{"formula": "Zr₅Al₃C₂", "sg": "Cmcm", "xc": "r2SCAN", "atomic volume [Å³/atom]": 17.3}
{"formula": "Ti₃CSb", "sg": "Cmcm", "xc": "r2SCAN+rVV10", "atomic volume [Å³/atom]": 15.1}
{"formula": "rock salt YAs", "sg": "Fm3̄m", "experiment": "volume 24.21 Å³/atom (diffraction)", "xc": "r2SCAN", "atomic volume [Å³/atom]": 24.7}
{"formula": "InTiO₃", "sg": "Cmc2₁", "xc": "r2SCAN+U", "atomic volume [Å³/atom]": 14.4}
{"formula": "RuIrSe₄", "sg": "P3̄m1", "xc": "r2SCAN+rVV10", "atomic volume [Å³/atom]": 21.3}
{"formula": "V11Mn8Al5", "sg": "C2/m", "xc": "r2SCAN", "atomic volume [Å³/atom]": 13.7}
{"formula": "HfRu₅Cu₂", "sg": "P3", "xc": "r2SCAN", "atomic volume [Å³/atom]": 14.1}
{"formula": "Fe₂Ga₂Ge₃", "sg": "I4/mmm", "xc": "r2SCAN", "atomic volume [Å³/atom]": 15.1}
{"formula": "Mg3O2", "sg": "P-3m1", "xc": "r2SCAN", "atomic volume [Å³/atom]": 11.7}
{"formula": "Cr₇Ge", "sg": "Pm3̄", "xc": "r2SCAN", "atomic volume [Å³/atom]": 13.2}
{"formula": "LuNiO₃", "sg": "Cmc2₁", "experiment": "LuNiO3 (P21/c): volume 10.31 Å³/atom (diffraction)", "xc": "r2SCAN", "atomic volume [Å³/atom]": 11.5}
{"formula": "Al₃C", "sg": "P3̄", "xc": "r2SCAN", "atomic volume [Å³/atom]": 13.8}
{"formula": "Ga₅RuO₄", "sg": "P1", "xc": "r2SCAN", "atomic volume [Å³/atom]": 11.6}
{"formula": "ScVWO₇", "sg": "P2₁/c", "xc": "r2SCAN+rVV10", "atomic volume [Å³/atom]": 12.6}
{"formula": "RuPoBr₆", "sg": "P1̄", "xc": "r2SCAN+rVV10", "atomic volume [Å³/atom]": 31.3}
{"formula": "LiV₅O₇F", "sg": "R3m", "xc": "r2SCAN+U", "atomic volume [Å³/atom]": 10.7}
{"formula": "DyNiPtO₄", "sg": "P1̄", "xc": "r2SCAN+U", "atomic volume [Å³/atom]": 11.6}
{"formula": "Sc₂Nb₃Mn₉Al", "sg": "C2", "xc": "r2SCAN", "atomic volume [Å³/atom]": 15.5}
{"formula": "HfMn3Rh3Pd", "sg": "R-3m", "xc": "r2SCAN", "atomic volume [Å³/atom]": 15.1}
{"formula": "Au₅BO₄", "sg": "P2/c", "xc": "r2SCAN", "atomic volume [Å³/atom]": 14.2}
{"formula": "Li4Pm2TlAl", "sg": "R-3m", "xc": "r2SCAN", "atomic volume [Å³/atom]": 20.3}
{"formula": "Zn₂MnSnO₆", "sg": "R3", "xc": "r2SCAN+U+rVV10", "atomic volume [Å³/atom]": 10.5}
{"formula": "Rh₄₀Be₁₉Si₂₁", "sg": "P4/mmm", "xc": "r2SCAN", "atomic volume [Å³/atom]": 11.6}
{"formula": "TiTa2O7", "sg": "Imma", "xc": "r2SCAN+rVV10", "atomic volume [Å³/atom]": 13.2}